First-principles data

formula & space group & system & measured & method & remark & result \\
\hline
nickel cobalt manganese oxide (Ni$_{8}$Co$_{3}$Mn$_{3}$O$_{16}$) & #12 & - & - & r2SCAN+U & - & calculated band gap 1.36 eV \\
intermetallic YIrAl$_{2}$ & #63 & compare: mixture & - & LDA & - & volume in LDA 18.14 Å³ per atom; formation energy in LDA -0.862 eV per atom \\
barium vanadium rhenium oxide (Ba$_{2}$VReO$_{8}$) & #82 & - & - & r²SCAN & - & density 5.47 g/cm³; energy above competing phases 42 meV/atom; cohesive energy 5.92 eV/atom \\
NbGeSb & Pnma & - & - & r²SCAN & - & volume 19.2 Å³/atom \\
Ba$_{24}$In$_{16}$P$_{31}$Cl & #1 & - & - & r²SCAN & - & shear modulus 20 GPa; Young's modulus 52 GPa \\
NiPtP6 & C2/m & - & - & r²SCAN & - & bulk modulus 125 GPa \\
Ba2Ni2GeP & Cmc21 & - & - & r²SCAN & - & bulk modulus 62 GPa \\
bismuth aluminum tin oxide (BiAlSn$_{2}$O$_{8}$) & #71 & - & - & r²SCAN & - & energy of formation -1.85 eV/atom \\
MgRuS2(10-12) slab & P-3m1, trigonal & - & - & r²SCAN & - & surface energy 0.94 J/m2 \\
cadmium zinc beryllium sulfide (CdZnBe$_{3}$S$_{5}$) & #4 & - & - & r2SCAN+rVV10 & - & net moment 0.00 μB/atom \\
Rb$_{7}$SrCe$_{3}$GdS$_{12}$ & #3 & - & - & r2SCAN+rVV10 & - & volume 29.4 Å³/atom \\
calcium hafnium carbide (Ca$_{4}$HfC$_{9}$) & #229 & - & - & r2SCAN, with faces that a learned potential relaxed and DFT didn't & - & formation energy of a 5 nm particle, from slabs that a learned potential relaxed and DFT didn't -0.119 eV per atom \\
intermetallic Ca$_{3}$Ag$_{2}$Al$_{7}$ & #166 & - & volume = 20.31 Å³/atom (diffraction) & r²SCAN & - & volume 20.2 Å³/atom \\
ThPdSn & F-43m & - & - & r²SCAN & - & volume 26.0 Å³/atom \\
Ta3Ga2N2 & P-6m2 & - & - & r²SCAN & - & energy of formation -0.76 eV/atom \\
(113) BaLaPd$_{4}$GeSi$_{3}$ surface & #123 & - & - & r²SCAN & - & work function 3.67 eV \\
thorium gold silicide (ThAu$_{2}$Si$_{2}$) & #139 & - & - & r²SCAN & - & energy of formation -0.57 eV/atom \\
HfAs$_{2}$O$_{7}$ & #5 & - & - & r²SCAN & - & energy of formation -2.06 eV/atom \\
iron oxide (FeO) & #139 & (11-1) face & - & r2SCAN+U+rVV10 & - & ionization energy 3.92 eV \\
TeSeO4 & Pmc21 & (100) surface & - & r²SCAN & - & surface energy 0.26 J/m2 \\
tetragonal Mn2Sb & P4/nmm & - & formation enthalpy = -0.09535 eV/atom (powder, 298 K, high-temperature direct synthesis calorimetry) & r²SCAN & - & energy of formation -0.17 eV/atom \\
potassium tantalum vanadium carbide (KTa$_{7}$V$_{2}$C$_{9}$) & #123 & - & - & r²SCAN & - & net moment 0.00 μB/atom \\
barium aluminum telluride (BaAl$_{2}$Te$_{4}$) & #70 & (100) face & - & r2SCAN+rVV10 & - & surface energy 0.45 J/m2 \\
CaY2MgAl2Hf2O12 & I-42d & - & - & r2SCAN+U ΔSCF, scaled to measurement & - & estimated energy of Ce³⁺'s lowest 4f-5d absorption 3.17 eV \\
stannite Cu2ZnGeS4 & I-42m & - & - & r²SCAN & - & volume 18.5 Å³/atom \\
Sr2Ca2Ni13 & R-3m & - & - & r²SCAN & - & mean surface energy of the equilibrium shape 0.37 J/m²; share of the equilibrium shape on its main form of face 81 %; elongation of the equilibrium shape 1 \\
HgZnSe2 & I-42d & - & - & r2SCAN+rVV10 & - & binding energy of a hydrogen-like donor 2.6 meV; orbital radius of a hydrogen-like donor 174.7 Å; static permittivity that screens a point charge 16.0 \\
SmCu2Si2 & I4/mmm, tetragonal & - & - & r²SCAN & 4f moments left out & net moment 0.00 μB/atom \\
villiaumite (NaF) & - & - & band gap = 11.0 eV & HSE06 & - & calculated band gap 8.64 eV \\
MgCuGaSn$_{3}$As$_{6}$ & #4 & - & - & r²SCAN & - & energy of formation -0.16 eV/atom \\
MnSc$_{2}$UHfN$_{5}$ & #8 & - & - & r²SCAN & - & largest atomic moment 3.93 μB; magnetisation 0.00 T; size of the spin polarisation at Fermi level 0.00 %; lead of parallel spins over the best other order -22 meV per magnetic atom \\
titanium chromium carbide (TiCrC$_{2}$) & #11 & - & - & r²SCAN & the magnetic order is undecided & largest atomic moment 1.69 μB; magnetisation 0.00 T; size of the spin polarisation at Fermi level 0.00 %; lead of parallel spins over the best other order -2 meV per magnetic atom \\